formula, symmetry, case, theory, remark, result, observed
CuHg2GaTe3S, "Cm, no. 8", +3.6% biaxial strain in the (001) plane, r2SCAN meta-GGA, -, "energy relative to the unstrained cell 11.07 meV/atom; mean in-plane stress, positive in tension 1.638 GPa", -
Ti4MoWAl6, "C2/m, no. 12", -, r2SCAN meta-GGA, without LO-TO splitting, highest zone-center phonon 365 cm⁻¹, -
Cd3Zn3S2Te4, "P3m1, no. 156", -, Stillinger-Weber (force field), -, elastic constant C44 23.39 GPa; Poisson's ratio (Hill average) 0.309; longitudinal speed of sound in a polycrystal 3.969 km/s; transverse speed of sound in a polycrystal 2.086 km/s; elastic Debye temperature 229.2 K, -
Cs3Br2I, "P-3m1, no. 164", -, r2SCAN meta-GGA, -, electron effective mass 0.38 electron masses, -
In3GaNSb3, "R3m, no. 160", -, r2SCAN+D4, -, volume 28.0 Å³ per atom, -
V9Ti2Re, "Cmmm, no. 65", +2% biaxial strain in the (010) plane, DFT-LDA, -, calculated band gap 0.00 eV, -
SnHgSeTe, "Pmc21, no. 26", -, HSEsol, -, calculated band gap 0.00 eV, -
Sc3Ga, "Pm-3m, no. 221", -, DFT-LDA, -, elastic constant C44 50.56 GPa; Poisson's ratio (Hill average) 0.256; longitudinal speed of sound in a polycrystal 5.512 km/s; transverse speed of sound in a polycrystal 3.159 km/s; elastic Debye temperature 389.7 K, -
Ir7Sn, Fm-3m, -, GGA-PBEsol, -, calculated band gap 0.00 eV, -
NaCl-type strontium oxide, -, at 16 GPa, HSE06@PBE, -, calculated smallest direct gap 4.893 eV, "SrO (NaCl structure, Fm-3m) at ambient pressure: smallest direct gap 5.79 eV (2 K, at X)"
PdAuIn2, "P-3m1, no. 164", +1.5% biaxial strain in the (0001) plane, PET-OMat-S (machine-learned potential), -, volume 22.6 Å³ per atom, -
CaBi2O6, P-31m, +1% biaxial strain in the (0001) plane, r2SCAN meta-GGA, -, "energy relative to the unstrained cell 2.176 meV/atom; mean in-plane stress, positive in tension 2.350 GPa", -
InAu2Al, "P4/mmm, no. 123", -, DFT-LDA, -, density of states within about 0.2 eV of the Fermi level 0.353 states/eV per atom; mean Fermi velocity 10.86 10⁵ m/s, -
TiNbSiC, "P-6m2, no. 187", -, GGA-PBEsol, -, lowest optical phonon at the zone centre (negative if imaginary) 107.3 cm⁻¹; resistivity from phonons at 300 K (in the basal plane) 23.83 μΩ cm; resistivity from phonons at 300 K (along c) 33.34 μΩ cm; electron-phonon coupling constant λ 0.505; electrons' mean free path at 300 K 5.163 nm, -
Nowotny–Juza lithium zinc arsenide, -, -, r2SCAN meta-GGA, -, calculated smallest direct gap 1.212 eV, band gap 1.5 eV (direct)
lanthanum tantalate (LaTaO4), "C2/c, no. 15", -, GGA-PBEsol, -, highest zone-centre vibration of the computed cell 784.5 cm⁻¹, -
Y2Pt2Ni, Immm, -, GGA-PBEsol, -, phonon-limited resistivity at 300 K 82.0 μΩ cm, -
Ba2V2Se2OF2, "I4/mmm, no. 139", -, GGA-PBEsol, not the ground state; doubtful: it relaxed to a cell whose proportions differ from the given one's by over 8%; without LO-TO splitting, highest zone-center phonon 454 cm⁻¹, -
MoB2, Pmmn, -, BEEF-vdW, -, volume 9.6 Å³ per atom, MoB2 (P6/mmm): volume 8.14 Å³/atom (diffraction)
BaMg2Ge2, "I4/mmm, no. 139", -, HSE03+SOC, -, volume 24.8 Å³ per atom, volume 24.71 Å³/atom (diffraction)
half-Heusler TaFeSb, "F-43m, no. 216", -, r2SCAN meta-GGA, -, volume 17.3 Å³ per atom, -
K2TiF4Cl2, "C2/m, no. 12", -, DFT-LDA, -, formation energy -2.99 eV per atom, -
IrCu4Al5, "P4/m, no. 83", -, GGA-PBEsol, -, lowest optical phonon at the zone centre (negative if imaginary) 93.31 cm⁻¹; resistivity from phonons at 300 K (in the basal plane) 16.09 μΩ cm; resistivity from phonons at 300 K (along c) 14.64 μΩ cm; electron-phonon coupling constant λ 0.458; electrons' mean free path at 300 K 10.72 nm, -
δ-Al3Ni2, -, -1% uniaxial strain along [11-20], GGA-PBEsol, -, volume 13.4 Å³ per atom, -